Calculated properties

## Al2Nb (No. 70)
MACE-MPA-0 (machine-learned potential) results
volume: 16.8 Å^3/atom

## Mo4S7Se (No. 6)
PET-OMAD-S+D3(BJ) (machine-learned potential) results
volume: 16.6 Å^3/atom

## Sc5AlN6 (C2/m)
PBE results
volume: 11.0 Å^3/atom

## KNaH2Se2 (Pm)
MACE-MPA-0+D3(BJ) (machine-learned potential) results
remark: doubtful: it relaxed to a cell whose proportions differ from the given one's by over 8%
volume: 22.0 Å^3/atom

## SnGe (P63/mmc)
LDA results
remark: doubtful: it relaxed to a cell whose proportions differ from the given one's by over 8%
volume: 22.8 Å^3/atom

## SnSbCl (P3m1)
PBE results
volume: 32.1 Å^3/atom

## L10 FePt (No. 123)
PET-OMat-S (machine-learned potential) results
volume: 14.0 Å^3/atom
measured: volume 13.80 Å³/atom (diffraction)

## InScSe3 (No. 119), under biaxial strain of -3% in the (001) plane
PBEsol results
volume: 24.6 Å^3/atom

## 3C-SiC (F-43m), -1.5% biaxial strain in the (110) plane
PET-OMat-S (machine-learned potential) results
volume: 10.2 Å^3/atom
measured: unstrained SiC (F-43m): volume 10.35 Å³/atom (diffraction)

## ilmenite-type MnO3Sn
PBEsol results
volume: 11.9 Å^3/atom
measured: volume 12.02 Å³/atom (diffraction)

## Au2CsRb (No. 225)
r2SCAN+rVV10 results
volume: 35.3 Å^3/atom

## CaCu5-type LaNi5
CHGNet 0.3.0 (machine-learned potential) results
volume: 14.2 Å^3/atom
measured: volume 14.42 Å³/atom (diffraction)

## TiSnS4 (Imma), -1% uniaxial strain along [100]
PBE results
volume: 22.3 Å^3/atom

## O4ScTa (No. 119), uniaxial strain ∥ [100]: -1.5%
PET-OMat-S (machine-learned potential) results
volume: 13.4 Å^3/atom

## Li2Nb2O7Pb (No. 139)
r2SCAN+rVV10 results
volume: 11.7 Å^3/atom

## Ta3NbO10 (Pm), +0.5% uniaxial strain along [001]
PBE results
volume: 14.2 Å^3/atom

## GeSi3 (No. 8), under biaxial strain of -2% in the (001) plane
Tersoff (force field) results
volume: 20.0 Å^3/atom

## CoGeNiSi (No. 25), uniaxial strain ∥ [001]: +1.6%
PBEsol results
volume: 11.9 Å^3/atom

## HfNa2O4Zn (No. 12)
PBEsol results
volume: 11.5 Å^3/atom

## galena (PbS) (No. 225), 8 GPa
SCAN results
volume: 23.6 Å^3/atom
measured: PbS (Fm-3m) at ambient pressure: volume 25.98 Å³/atom (200 K, diffraction)

## Ta2O5 (Cmmm)
LDA results
volume: 13.6 Å^3/atom
measured: Ta2O5 (Pmmm): volume 12.73 Å³/atom (diffraction)

## beta-BeO
PBEsol+D3(BJ) results
volume: 7.0 Å^3/atom
measured: volume 6.97 Å³/atom (diffraction)

## BiCaTl (No. 216)
PET-MAD-S 1.6 (machine-learned potential) results
volume: 34.9 Å^3/atom

## O8SiSn3 (No. 10)
SevenNet-l3i5 (machine-learned potential) results
volume: 11.4 Å^3/atom